Computed values

monoclinic GeTeS (P2₁/c, #14) was studied in DD-r2SCANH with spin-orbit coupling, where its calculated electronic band gap equals 1.59 eV.
Within hybrid DFT (HSE06), monoclinic CaMo₅O₈ (P2₁/c, #14) is found to have a calculated electronic band gap of 0.70 eV.
Within hybrid DFT (HSE06), orthorhombic Lu(SH)S (Cmc2₁, #36) is found to have a calculated electronic band gap of 2.96 eV.
monoclinic Cs₂ThTe₃ (C2/m, #12) was studied in r2SCAN+rVV10, where its calculated electronic band gap equals 2.31 eV.
Within r2SCAN+rVV10, BaSi2O5 (Pnma) is found to have a calculated electronic band gap of 5.44 eV.
Within DD-RSH-CAM with spin-orbit coupling, triclinic Mg₂CdZn₂S₅ (P1, #1) is found to have a calculated electronic band gap of 4.37 eV.
YIn3Se6 (R3) was studied in hybrid DFT (HSE06), where its calculated electronic band gap equals 1.07 eV.
In the lab, ZrSiO4 (I41/amd) shows a band gap of 6.5 eV (body-centred tetragonal, approximate). Within GW (G0W0 from r2SCAN), ZrSiO4 (I41/amd) (start: r²SCAN) is found to have a calculated electronic band gap of 7.30 eV.
Within hybrid DFT (HSE06), BeCdGe2As4 (I-42m) is found to have a calculated electronic band gap of 0.21 eV.
monoclinic Gd₇BiNi₈O₁₆ (C2/m, #12) was studied in hybrid DFT (HSE06), where its calculated electronic band gap equals 2.56 eV.
Within HSEsol, tetragonal Ag₁₆ZnBe₇Si₈Te₃₂ (I-4, #82) is found to have a calculated electronic band gap of 1.69 eV.
Within hybrid DFT (HSE06), monoclinic Cu₂ZnSiTe₂Se₂ (C2, #5) is found to have a calculated electronic band gap of 1.46 eV.
monoclinic Eu₂MgGa₃ (Cm, #8) was studied in hybrid DFT (HSE06), where its calculated electronic band gap equals 0.00 eV.
GeSeS (P21/c) was studied in evGW0, where its calculated electronic band gap equals 3.61 eV.
Within hybrid DFT (HSE06), orthorhombic CdInBr₃ (Pnma, #62) is found to have a calculated electronic band gap of 2.67 eV.
Within r2SCANh, tetragonal ordered Mg₀.₅Hg₀.₅S (P-4m2, #115) is found to have a calculated electronic band gap of 2.10 eV.
trigonal Cu₁₂NbO₄(PO₄)₃ (P3m1, #156) was studied in r2SCANh, where its calculated electronic band gap equals 1.18 eV.
Experimentally, ThSe (Fm-3m) has a band gap of 0 eV (a metal, no gap). Within DFT (r2SCAN), ThSe (Fm-3m) is found to have a calculated electronic band gap of 0.00 eV.
Within DFT (r2SCAN), rhombohedral KErTe₂ (R-3m, #166) (remark: 4f levels left out) is found to have a calculated electronic band gap of 1.68 eV.
In the lab, CoAl2O4 (Fd-3m) shows a band gap of 3.9 eV (powder, nanostructure, diffuse reflectance). Within r2SCANh, cobalt blue (CoAl₂O₄) is found to have a calculated electronic band gap of 4.07 eV.
HoTa3O9 (P21/m) was studied in DD-r2SCANH (remark: 4f levels left out), where its calculated electronic band gap equals 5.64 eV.
Ga2TeSe2 (I41md) (start: r²SCAN) was studied in GW (G0W0 from r2SCAN), where its calculated electronic band gap equals 3.08 eV.
Ag16MnGe7O24 (P1) was studied in hybrid DFT (HSE06), where its calculated electronic band gap equals 1.46 eV.
orthorhombic SrCu₃Ga₂ (Cmcm, #63) was studied in DFT (r2SCAN), where its calculated electronic band gap equals 0.00 eV.
Experiment gives SiTe (amorphous) an optical gap of 1.24 eV (mobility edge to mobility edge transition, pump-probe reflectivity). SiTe (Cmc21) was studied in hybrid DFT (HSE06), where its calculated electronic band gap equals 0.96 eV.
tetragonal Ag₂GaAlSe₄ (I-4, #82) was studied in HSEsol, where its calculated electronic band gap equals 1.79 eV.
tetragonal Li₂SrSiTe₄ (I-42m, #121) was studied in HSE06+D3, where its calculated electronic band gap equals 1.11 eV.
TiGeO4 (F-43m) was studied in hybrid DFT (HSE06), where its calculated electronic band gap equals 6.18 eV.
monoclinic Sr₄Cu₂O₇ (C2/m, #12) was studied in hybrid DFT (HSE06), where its calculated electronic band gap equals 0.00 eV.
cubic Mg₆Bi₂PN (Fm-3m, #225) was studied in hybrid DFT (HSE06), where its calculated electronic band gap equals 0.97 eV.
monoclinic LaYO₂(O₂) (P2₁/m, #11) was studied in DFT (r2SCAN), where its calculated electronic band gap equals 2.84 eV.
Within hybrid DFT (HSE06), orthorhombic PbCu₂S₂ (Pnma, #62) is found to have a calculated electronic band gap of 1.24 eV.